DFT results

Formula  Space group  Case  experiment  Theory  Result
BaCa2Zn2Ga2  R-3m  -  -  r²SCAN  lattice constant a 4.599 Å; lattice constant c 30.85 Å; density 4.299 g/cm³; mean distance to the nearest neighbour 2.897 Å
GaNiMo₆  #200  -  -  r²SCAN  lattice constant a 4.907 Å; density 9.893 g/cm³; mean distance to the nearest neighbour 2.526 Å
CdI2-type SiS2  P-3m1  at 4 GPa  SiS2 (orthorhombic, Ibam) at ambient pressure: density = 2.04 g/cm³  HSE06+D3  lattice constant a 3.222 Å; lattice constant c 5.505 Å; density 3.094 g/cm³; mean distance to the nearest neighbour 2.270 Å; shortest distance from S to its first shell of neighbours 2.270 Å; longest distance from S to its first shell of neighbours 2.270 Å
Ga₆Hg₂CdHf₃  #12  under 9 GPa  -  r²SCAN  lattice constant a 9.781 Å; lattice constant b 5.865 Å; lattice constant c 7.043 Å; density 12.08 g/cm³; mean distance to the nearest neighbour 2.839 Å; shortest distance from Hg to its first shell of neighbours 2.848 Å
Ni₂FeSe₄  #12  up-up-down spin configuration  -  GGA-PBEsol  lattice constant a 11.55 Å; lattice constant b 3.569 Å; lattice constant c 6.071 Å; density 7.427 g/cm³; mean distance to the nearest neighbour 2.367 Å
TaC  #189  -  TaC (fcc, Fm-3m): density = 14.5 g/cm³  r²SCAN  lattice constant a 5.300 Å; lattice constant c 3.001 Å; density 13.17 g/cm³; mean distance to the nearest neighbour 2.164 Å; shortest distance from C to its first shell of neighbours 2.145 Å; longest distance from C to its first shell of neighbours 2.202 Å
Zr₄HfN₅  #139  biaxial ε_∥ = -1.2%, (001) plane  -  r²SCAN  lattice constant a 3.191 Å; lattice constant c 23.05 Å; density 8.680 g/cm³; mean distance to the nearest neighbour 2.252 Å; shortest distance from N to its first shell of neighbours 2.241 Å; longest distance from N to its first shell of neighbours 2.335 Å
B7As3Sb4  R3  -  -  HSE  lattice constant a 9.412 Å; lattice constant c 8.718 Å; density 5.866 g/cm³; mean distance to the nearest neighbour 2.130 Å; shortest distance from Sb to its first shell of neighbours 2.214 Å; longest distance from Sb to its first shell of neighbours 2.272 Å
Fe5Pt4Pd  Pmmm  -  -  GGA-PBEsol  lattice constant a 2.680 Å; lattice constant b 3.716 Å; lattice constant c 13.41 Å; density 14.50 g/cm³; mean distance to the nearest neighbour 2.651 Å; shortest distance from Fe to its first shell of neighbours 2.643 Å
In₂NiYb  #63  -  a = 4.307, b = 10.33, c = 7.581 Å (diffraction, on the paper's own axes)  r²SCAN  lattice constant a 4.280 Å; lattice constant b 10.28 Å; lattice constant c 7.533 Å; density 9.244 g/cm³; mean distance to the nearest neighbour 2.714 Å; shortest distance from In to its first shell of neighbours 2.657 Å
Cs₂GeClBr₃  #71  biaxial ε_∥ = -3%, (001) plane  -  HSE  lattice constant a 5.175 Å; lattice constant b 5.383 Å; lattice constant c 18.41 Å; density 3.974 g/cm³; mean distance to the nearest neighbour 2.996 Å; shortest distance from Cl to its first shell of neighbours 2.587 Å
CoRuSc₄  #123  -  -  GGA-PBEsol  lattice constant a 3.148 Å; lattice constant c 11.40 Å; density 4.991 g/cm³; mean distance to the nearest neighbour 2.687 Å
Al₆Cu  #139  biaxial ε_∥ = -1.5%, (001) plane  -  r²SCAN  lattice constant a 2.769 Å; lattice constant c 27.22 Å; density 3.586 g/cm³; mean distance to the nearest neighbour 2.691 Å; shortest distance from Cu to its first shell of neighbours 2.586 Å; longest distance from Cu to its first shell of neighbours 2.769 Å
W₂NbS₃Te₃  #8  biaxial ε_∥ = +2.4%, (100) plane  -  r²SCAN+D3(BJ)  lattice constant a 13.58 Å; lattice constant b 3.498 Å; lattice constant c 10.70 Å; density 7.488 g/cm³; mean distance to the nearest neighbour 2.503 Å; shortest distance from S to its first shell of neighbours 2.379 Å
Bi₂Se₂Te  #160  -  Bi2Se2Te (tetradymite structure, R-3m): density = 7.94 g/cm³ (from X-ray cell)  HSE06+D3  lattice constant a 4.210 Å; lattice constant c 30.01 Å; density 7.606 g/cm³; mean distance to the nearest neighbour 2.960 Å; shortest distance from Se to its first shell of neighbours 2.861 Å; longest distance from Se to its first shell of neighbours 3.093 Å
Ti₂BaO₅  #62  +0.8% [010] uniaxial strain  Ti2BaO5 (Pnma): a = 10.238, b = 3.927, c = 10.928 Å (diffraction, on the paper's own axes); unstrained Ti2BaO5 (monoclinic, C2): density = 5.2 g/cm³ (single crystal)  r²SCAN  lattice constant a 10.24 Å; lattice constant b 3.956 Å; lattice constant c 10.90 Å; density 4.710 g/cm³; mean distance to the nearest neighbour 1.942 Å; shortest distance from Ba to its first shell of neighbours 2.724 Å
Ga₂Co₄VMg  #123  -  -  r²SCAN  lattice constant a 4.070 Å; lattice constant c 5.728 Å; density 7.884 g/cm³; mean distance to the nearest neighbour 2.467 Å
Mo16AgAu  C2/m  +1.6% uniaxial strain along [100]  -  r²SCAN  lattice constant a 10.18 Å; lattice constant b 9.417 Å; lattice constant c 6.323 Å; density 10.64 g/cm³; mean distance to the nearest neighbour 2.667 Å; shortest distance from Ag to its first shell of neighbours 2.822 Å
SnS₂O₈  #12  under 2 GPa  -  r²SCAN+rVV10  lattice constant a 9.476 Å; lattice constant b 5.947 Å; lattice constant c 4.723 Å; density 3.963 g/cm³; mean distance to the nearest neighbour 1.525 Å; shortest distance from O to its first shell of neighbours 1.415 Å
1T-NbSe2  P-3m1  +2.4% uniaxial strain along [11-20]  unstrained NbSe2 (1T, P-3m1): a = 3.53, c = 6.29 Å; unstrained NbSe2 (hexagonal, high-temperature form): density = 6.46 g/cm³  r²SCAN+D3(BJ)  lattice constant a 3.491 Å; lattice constant c 6.210 Å; density 6.269 g/cm³; mean distance to the nearest neighbour 2.597 Å; shortest distance from Nb to its first shell of neighbours 2.597 Å; longest distance from Nb to its first shell of neighbours 2.609 Å
CsGeTaS5  P-1  at 2 GPa  CsGeTaS5 (P-1): a = 7.012, b = 7.202, c = 9.267 Å (cell quoted from ICSD entry 417875, on the paper's own axes); CsGeTaS5 (triclinic, P-1) at ambient pressure: density = 4.363 g/cm³ (calculated from X-ray cell)  r²SCAN  lattice constant a 6.982 Å; lattice constant b 7.001 Å; lattice constant c 8.992 Å; density 4.586 g/cm³; mean distance to the nearest neighbour 2.404 Å; shortest distance from S to its first shell of neighbours 2.185 Å
ZnPt₂Ge₂  #164  under 2 GPa  -  r²SCAN  lattice constant a 4.306 Å; lattice constant c 5.155 Å; density 12.05 g/cm³; mean distance to the nearest neighbour 2.536 Å; shortest distance from Pt to its first shell of neighbours 2.503 Å; longest distance from Pt to its first shell of neighbours 2.665 Å
InAlGa₄Sc₂O₁₂  #5  -  -  r²SCAN  lattice constant a 9.660 Å; lattice constant b 9.052 Å; lattice constant c 5.308 Å; density 5.092 g/cm³; mean distance to the nearest neighbour 1.882 Å; β of the conventional cell 99.17 °
NiZr₂GeSi  #12  biaxial ε_∥ = -2.4%, (001) plane  -  r²SCAN  lattice constant a 9.647 Å; lattice constant b 3.813 Å; lattice constant c 9.719 Å; density 7.133 g/cm³; mean distance to the nearest neighbour 2.464 Å; shortest distance from Ni to its first shell of neighbours 2.237 Å